We ran PBEsol on Ti6Ru2ZnCd3 (space group I4mm) and found that its incompressibility is 136 GPa.
We ran PBEsol on RbBaHgAs (rubidium barium mercury arsenide) (space group No. 216) and found that its average volume per atom is 32 Å³ per atom.
When AgInTe2 (I-42d) is measured, the volume is 33.02 Å³/atom (diffraction). We ran LDA on chalcopyrite AgInTe2 and found that its average volume per atom is 32 Å³ per atom.
We ran r2SCAN+SOC on LaAg3Si (space group Cm) (on the lattice of LaAg3Ga) (remark: doubtful: it relaxed to a cell whose proportions differ from the given one's by over 8%) and found that its electronic DOS in a window of about ±0.2 eV centered on the Fermi energy is 0.437 states/eV per atom.
When Cl2MnO2Sr2 (space group No. 139) is calculated with SevenNet-l3i5 (machine-learned potential), the minimum optical phonon frequency ω_min at the Γ point (imaginary modes negative) is 71.39 1/cm.
We ran r2SCAN+rVV10 on SnHfO3 (tin hafnium oxide) (space group No. 160) and found that its average volume per atom is 14 Å³ per atom.
When Ag2AsBa2Sb (space group No. 187) is calculated with HSE06 (remark: without LO-TO splitting), the ω_max(Γ) is 162 1/cm.
We ran r2SCAN on ScSe (scandium selenide) (space group No. 187) and found that its formation energy from the elements is -1.7 eV per atom.
When SrSe2 (strontium selenide) (space group No. 139) is calculated with SCAN+rVV10, the average volume per atom is 29 Å³ per atom.
We ran r2SCANh on stannite-type CdCu2SiTe4 and found that its calculated minimum vertical band gap is 1.317 eV.
We ran mTASK on Sn3Se4 (space group Pbam) and found that its calculated bandgap is 0.0 eV.
We ran PBEsol on MoAs2 (molybdenum arsenide) (space group No. 12) (+6.75% shear deformation between [001] and [010]) (remark: without LO-TO splitting) and found that its ω_max(Γ) is 311 1/cm.
When intermetallic Sc3Ru2Tl (space group No. 123) (lattice fixed to that of Sc3Ru2Al) is calculated with PET-OMAD-S (machine-learned potential), the minimum optical phonon frequency ω_min at the Γ point (imaginary modes negative) is 78.17 1/cm.
When PdNi2Ga (space group P4/mmm) (on the lattice of PdNi2Al) is calculated with PBEsol+DMFT, the largest paramagnetic-state d-shell local moment at long times is 0.258 Bohr magnetons, the instantaneous d-shell moment (maximum over sites) is 1.018 Bohr magnetons and the quasiparticle mass enhancement is 1.949.
When BaGa2Pt2Sn4Sr (space group No. 38) is calculated with rSCAN (remark: doubtful: it includes the strain energy of another functional's geometry), the E_mix (ref. BaPtGaSn2 and SrPtGaSn2, both I4mm) is 1.454 meV per atom.
We ran DD-RSH-CAM on Ge4O9Sn (space group No. 5) and found that its calculated bandgap is 5.9 eV.